Formula; Symmetry; System; experiment; Theory; Remark; Result
V₂CAs; P6₃/mmc; -; -; vdW-DF3-opt2; -; spin magnetic moment μS on the vanadium atom 0.00 Bohr magnetons
platinum diarsenide; Pa3̄; -; -; HSE06+D3; -; "elastic stiffness c33 384 GPa; elastic stiffness c44 90.5 GPa; elastic stiffness c66 90.5 GPa"
rhombohedral tetraboron carbide; -; -; longitudinal speed of sound = 13.89 km/s (ceramic, hot pressed, 97% purity, 99% dense, average of seven samples, ultrasonic pulse-echo), transverse speed of sound = 8900 m/s (300 K), Debye temperature = 1300 K (rhombohedral); r2SCAN+rVV10; -; "longitudinal wave velocity vl 14.0 km/s; speed of sound (shear) 8.67 km/s; Debye temperature θD 1457 K"
aragonite calcium carbonate; Pnma; -; volume = 12.53 Å³/atom (diffraction); PBE+D3; -; cell volume per atom 11.3 Å³/atom
YAuGe; P6₃mc; -; Debye temperature = 289 K (calorimetric, T^3 term of the low-temperature specific heat); r2SCAN+rVV10; -; "longitudinal wave velocity vl 4.26 km/s; speed of sound (shear) 2.33 km/s; Debye temperature θD 281 K"
beta-sodium disulphide; -; -; -; PBE0; -; calculated Eg 3.08 eV
Tl₂TeI₆; P2₁/c; -; volume = 40.12 Å³/atom (diffraction); SCAN; -; cell volume per atom 41.6 Å³/atom
calcium dihydroxide; P3̄m1; -; volume = 11.04 Å³/atom (diffraction); HSE06+D3; -; cell volume per atom 10.4 Å³/atom
B20 rhenium monosilicide; -; geometry: r2SCAN; -; RPA; -; cohesion energy 6.41 eV atom⁻¹
BaZnF4; Cmc21; -; a = 4.184, b = 14.496, c = 5.825 Å (113 K, diffraction, on the paper's own axes); HSEsol; -; "lattice parameter a 4.143 Å; unit-cell parameter b 14.508 Å; unit-cell edge length c 5.814 Å"
Ca₃Cr₂Si₃O₁₂; Ia3̄d; -; volume = 10.79 Å³/atom (diffraction); DFT (LDA); -; cell volume per atom 10.4 Å³/atom
Mn₃Sn; P6₃/mmc; -; volume = 15.77 Å³/atom (diffraction); DFT-r2SCAN; -; cell volume per atom 16.8 Å³/atom
inverse spinel cupric ferrite; Imma; -; -; DFT-HSE06; -; high-frequency relative permittivity 5.45
forsterite (dimagnesium silicate); -; -; volume = 10.37 Å³/atom (diffraction); r2SCAN+D3; -; cell volume per atom 10.2 Å³/atom
CsPbI₂Br; Pnma; based on the r²SCAN-rVV10 crystal structure; -; G₀W₀@r2SCAN, plus r2SCAN's shift by spin-orbit coupling; -; calculated Eg 2.16 eV
Mg₁₀Si₃O₁₄(OH)₄; Pnn2; -; Mg10Si3O14(OH)4 (superhydrous B, Pnnm): formation enthalpy = -9328 kJ/mol (298 K, drop-solution calorimetry); r2SCAN+rVV10; -; E_form -2.75 eV atom⁻¹
altaite (lead monotelluride); -; -; static permittivity = 400; HSE06+D3; -; static dielectric constant 180.0
filled skutterudite CaFe₄Sb₁₂; -; -; -; PBE+U; -; "longitudinal wave velocity vl 3.61 km/s; speed of sound (shear) 2.12 km/s; Debye temperature θD 237 K"
GdNi; Cmcm; -; a = 3.778, b = 10.334, c = 4.238 Å (295 K, on the paper's own axes); HSEsol; -; "lattice parameter a 3.657 Å; unit-cell parameter b 9.996 Å; unit-cell edge length c 4.318 Å"
rutile germanium(IV) oxide; P4₂/mnm; -; shear modulus = 150.8 GPa (rutile structure, 298 K, isotropic average), Young's modulus = 378 GPa (tetragonal, isotropic average), Poisson's ratio = 0.26 (tetragonal), C11 = 337.2 GPa (rutile structure, 298 K), C12 = 188.2 GPa (rutile structure, 298 K), C13 = 187.4 GPa (rutile structure, 298 K); HSEsol; -; "shear modulus of a randomly oriented polycrystal 157 GPa; isotropic Young's modulus 394 GPa; Poisson coefficient ν in the isotropic approximation 0.258; elastic stiffness c11 353 GPa; elastic stiffness c12 203 GPa; elastic stiffness c13 194 GPa"
iridarsenite (iridium diarsenide); P2₁/c; -; a = 6.055, b = 6.072, c = 6.159 Å (powder, on the paper's own axes); revPBE; -; "lattice parameter a 6.159 Å; unit-cell parameter b 6.165 Å; unit-cell edge length c 6.262 Å; crystallographic angle β 112.95 °"
calcite-type cobaltous carbonate; -; -; volume = 9.37 Å³/atom (diffraction); DFT-PBE; -; cell volume per atom 9.6 Å³/atom
NaCl-type lanthanum monoantimonide; -; -; a = 6.499 Å (NaCl type, single crystal, 298 K); DFT-r2SCAN; -; lattice parameter a 6.566 Å
pyrite cobalt disulphide; -; -; -; DFT-HSE06; -; calculated smallest direct band-gap energy Eg,dir 0.78 eV
Sr₃Cu₂Sc₂O₅S₂; I4/mmm; geometry: r2SCAN; band gap = 3.14 eV (undoped); DD-r2SCANH with spin-orbit coupling; -; calculated Eg 3.74 eV
TiCoSn; F-43m; -; -; DFT-r2SCAN; -; cohesion energy 4.51 eV atom⁻¹
yttrium gallium garnet (YGG); -; -; bulk modulus = 175 GPa (garnet, single crystal, from measured elastic constants, Brillouin scattering); PET-MAD, Reuss's bound at 300 K, on a structure that the potential relaxed and DFT didn't; -; bulk modulus B 163 GPa
LuCo₃B₂; P6/mmm; -; -; AM05; -; E_form -0.59 eV atom⁻¹
tetragonal barium tungsten oxide; -; -; -; PBE+U; the highest polar mode's; long-wavelength transverse optical (TO) phonon frequency 779 1/cm
Heusler Rh₂MnGe; -; -; saturation moment per atom = 1.155 μB (saturation magnetisation); optB88-vdW; in its own antiferromagnetic order; magnetization M 0.00 μB/atom
Cs₂HgSn₃S₈; P2₁2₁2₁; -; -; SCAN; -; E_form -0.71 eV atom⁻¹
thio-LISICON Li₄GeS₄; -; -; band gap = 4.13 eV (orthorhombic); r2SCANh; -; calculated Eg 3.64 eV